Calculated properties

DFT-r2SCAN gives trigonal In5AlP5Sb in P3m1 a volume of 26 Å^3/atom. PET-OMat-S (machine-learned potential) predicts that hexagonal CoIr3Ge2 in P-6m2 has a volume of 14 Å^3/atom. DFT-PBEsol gives Pd4PtSe in C2/m a volume of 15 Å^3/atom. DFT-PBEsol gives rhombohedral RbAuF6 in R-3 a volume of 16 Å^3/atom. DFT-r2SCAN predicts that In4GaN5 in I4/m has a volume of 12 Å^3/atom. DFT-r2SCAN predicts that tetragonal Hf2IrRhFe2Ga2 in P-4m2 has a volume of 14 Å^3/atom. PET-OMAD-S+D3(BJ) (machine-learned potential) gives orthorhombic LaInHgS3 in Cmcm (uniaxially strained by +1% along [100]) a volume of 25 Å^3/atom. DFT-r2SCAN predicts that trigonal MgZn3SeTe3 in P3m1 has a volume of 28 Å^3/atom. PET-OMAD-S (machine-learned potential) gives Cs4CdIn2Cl12 in R-3m a volume of 29 Å^3/atom. MACE-MPA-0+D3(BJ) (machine-learned potential) predicts that trigonal Bi2S3 in P31c (remark: doubtful) has a volume of 25 Å^3/atom. Measurements on Bi2S3 (Pnma) find a volume of 25.35 Å³/atom (diffraction). DFT-PBEsol gives monoclinic PtI2Br in C2/c (+2% equibiaxial strain in (001)) a volume of 32 Å^3/atom. DFT-r2SCAN predicts that Cs4SnPb3Br12 in I4/m has a volume of 40 Å^3/atom.